Simulation summary

[r2SCAN] ordered Mg₀.₂₅Hg₀.₇₅Se₀.₅Te₀.₅ in No. 156: average volume per atom = 32.1 A^3/atom
[v2-sregTM] C40 tantalum disilicide, +0.75% biaxial strain in the (0001) plane: theoretical band gap E_g = 0.00 eV [observed: unstrained TaSi2 (P6222): band gap 0 eV (a metal, no gap)]
[PBEsol] Hf₃AuN in No. 221, +2% biaxial strain in the (110) plane, other dimensions held: theoretical band gap E_g = 0.00 eV
[HISS] Pd2AuTe6 in P-31c: theoretical band gap E_g = 0.00 eV
[rev-vdW-DF2] manganese ditelluride in No. 164: average volume per atom = 25.1 A^3/atom [observed: MnTe2 (Pa-3): volume 27.89 Å³/atom (diffraction)]
[r2SCAN] Zr₂Au₂C in No. 166, on the lattice of Ti2Au2C: B_0 = 270 GPa
[r2SCAN] ordered ZnS₀.₃₇₅Se₀.₅Te₀.₁₂₅ in No. 123: ΔH_f = -0.51 eV atom⁻¹
[HSE06] In₂ScBN₄ in No. 160: ρ = 5.506 g/cm3, average nearest-neighbor distance = 1.908 Å, lattice parameter a = 3.320 Å, unit cell dimension c = 32.37 Å, average nearest-neighbor distance at the 4-coordinate Sc site = 2.063 Å